| Formula | Space group | System | measured | Theory | Result |
|---|---|---|---|---|---|
| HgCd2Se2S | Cmc21 | - | - | r2SCAN+rVV10 | bulk modulus 56 GPa |
| diindium triselenide | Cc | - | In2Se3 (phase not stated): smallest direct gap = 1.42 eV (direct), band gap = 1.3 eV | DFT-HSE06 | calculated direct gap E_g^dir 1.48 eV; calculated E_g^SOC 1.42 eV |
| lanthanum tungsten nitride | Pna21 | - | - | DFT-HSE06 | formation energy from the elements -1.03 eV/atom |
| Cu2WO4 | C2/c | - | Cu2WO4 (P1): band gap = 1.97 eV (powder, diffuse reflectance) | DFT-HSE06 | calculated bandgap 2.90 eV |
| Ac3AlTe6 | Cmc21 | - | - | DFT-r2SCAN | net magnetization 0.00 μB per atom |
| Ba2Mg2Pd3Ag12 (0001) surface | R-3m | - | - | DFT-r2SCAN | surface energy per unit area 0.86 J m⁻² |
| PrCoSn2 | P21/m | - | - | DFT-r2SCAN | mean atomic volume 23.3 Å3/atom |
| Ti2Cd2O | P-3m1 | - | - | DFT-r2SCAN | volumetric mass density 7.26 g/cm^3; energy above the convex hull of competing phases 88 meV/atom; atomisation energy per atom 3.97 eV/atom; electronic DOS g(E_F) 0.33 per eV per atom |
| titanium disilicide | Immm | - | TiSi2 (C54, Fddd): density = 4.04 g/cm³ | DFT-r2SCAN | volumetric mass density 4.13 g/cm^3; energy above the convex hull of competing phases 202 meV/atom; atomisation energy per atom 5.01 eV/atom; electronic DOS g(E_F) 0.41 per eV per atom |
| AgAsO3 | Pnn2 | - | AgAsO3 (Pca21): volume = 13.57 Å³/atom (diffraction) | DFT-r2SCAN | mean atomic volume 11.3 Å3/atom |
| NaLi3Rh2O6 (001) surface | C2/m | - | - | DFT-r2SCAN | surface energy per unit area 0.92 J m⁻² |
| realgar (arsenic(II) sulfide) | - | point defect P_S | - | the study of a defect (r2SCAN+rVV10, against HSE06's band edges) | defect formation energy (DFE) with E_F at the center of the band gap, under defect-favoring growth conditions 1.33 eV |